Calculated properties

## Ge3NiPd2Ti3 [Amm2]
MACE-MPA-0 (machine-learned potential) results
remark: without LO-TO splitting
maximum zone-center phonon frequency (no LO-TO splitting): 255 cm⁻¹

## SSc2 [P4/nmm]
TM results
V/N: 20.3 Å3/atom

## C2V2Zr [R-3m]
HSE06 results
C33: 455.2 GPa
C44: 77.62 GPa
Poisson's ratio (Hill): 0.280
speed of sound (longitudinal, polycrystalline): 7.950 km/s
polycrystalline transverse sound velocity: 4.397 km/s
θ_D from elastic constants: 645.1 K

## Ga5NP4 [Imm2]
PET-MAD-S 1.6 (machine-learned potential) results
E_form: -0.44 eV atom⁻¹

## 15R-CSi [R3m], uniaxial strain ε = -0.8% along [11-20]
SevenNet-l3i5 (machine-learned potential) results
remark: without LO-TO splitting
maximum zone-center phonon frequency (no LO-TO splitting): 900 cm⁻¹
experimental value: unstrained CSi (15R, R3m): highest zone-centre phonon 965 cm⁻¹ (Raman)

## Cu2Ga4Sc [R-3m]
SevenNet-0 (machine-learned potential) results
remark: doubtful: it relaxed to a cell whose proportions differ from the given one's by over 8%
E_form: -0.32 eV atom⁻¹

## Ga2Se2S3 [C2/m]
rVV10 results
hole effective mass (harmonic mean over directions): 0.337 m_0
G_H: 14.36 GPa
Hill-averaged Young's modulus: 36.27 GPa
largest normal-mode wavenumber at the simulation cell's Brillouin-zone center: 332.6 cm⁻¹
Poisson's ratio (Hill): 0.263

## Ge2O7Y2 [C2/m], ε_biax = +2% in the (001) plane
PBEsol results
remark: without LO-TO splitting
maximum zone-center phonon frequency (no LO-TO splitting): 911 cm⁻¹

## InN4Sc2Y [Pmmm]
HSE06 results
computed band-gap energy: 1.73 eV

## Y2GaSi [Pm]
r²SCAN results
density: 5.016 g cm⁻³
average distance from each atom to its closest neighbor: 2.777 Å
Ga–neighbour distance averaged over the 2 closest atoms: 2.546 Å
Si–neighbour distance averaged over the 2 closest atoms: 2.546 Å

## MgSe2Te3Zn4 [R3m], uniaxial strain ε = +1% along [1-100]
HSE06 results
computed band-gap energy: 1.53 eV

## CaSe3 [Cmcm]
HSE06 results
computed band-gap energy: 0.72 eV

## V3MoCu4Al4 [I4mm]
vdW-DF-cx results
remark: doubtful: it includes the strain energy of another functional's geometry
E_form: -0.17 eV atom⁻¹

## HfAg2 [P4/nmm]
PBEsol results
E_form: -0.06 eV atom⁻¹

## ceria (CeO2), -4.5% biaxial strain parallel to (110), zero out-of-plane strain
r²SCAN results
energy difference ΔE with respect to the unstrained lattice: 83.25 meV per atom
average in-plane normal stress (+ tensile, − compressive): -24.66 GPa

## orthorhombic B2Ru, ε_biax = -0.5% in the (010) plane
PBEsol results
V/N: 8.8 Å3/atom
experimental value: unstrained B2Ru (Pmmn): volume 8.97 Å³/atom (diffraction)